First-principles data

crystal & space group & system & functional & remark & result & expt. \\
\hline
rhombohedral AlIr & R3̄m, #166 & - & PBE & doubtful: it includes the strain energy of another functional's geometry & formation energy -0.59 eV/atom & AlIr (Pm-3m): formation enthalpy = -185 kJ/mol (give or take 0.018, by direct synthesis calorimetry) \\
LiCuSb & P63mc & - & SCAN & doubtful: it includes the strain energy of another functional's geometry & formation energy -0.33 eV/atom & - \\
monoclinic Ga₆P₂As₃Sb & Cm, #8 & +4.5% shear, axes [100] and [010] & PBE0@PBE & doubtful: a single step from semilocal orbitals may not be sound here & calculated smallest direct gap 1.336 eV & - \\
BiTaS2Se2 & P3m1 & - & LDA & - & density of states within about 0.2 eV of the Fermi level 0.676 states/eV per atom & - \\
tetragonal Ba₃Si₂ & P4₃2₁2, #96 & - & LDA & - & density 4.957 g/cm³; mean distance to the nearest neighbour 2.956 Å; lattice constant a 6.126 Å; lattice constant c 16.72 Å; mean distance from the Si site to its first shell of neighbours 2.413 Å & - \\
NiCu4Zn5 & P4/mmm & +1.6% biaxial strain in the (001) plane, other dimensions held & PBE & - & mean distance to the nearest neighbour 2.606 Å; shortest distance from Zn to its first shell of neighbours 2.543 Å; longest distance from Zn to its first shell of neighbours 2.767 Å & - \\
trigonal NiCo₂Ta₃Si₃ & P3m1, #156 & - & LDA & - & calculated band gap 0.00 eV & - \\
fluorite-type CuAl₂ & - & starting from the I4/mmm structure & SCAN & doubtful: it includes the strain energy of another functional's geometry & energy relative to the Fm-3m structure -0.83 meV/atom & - \\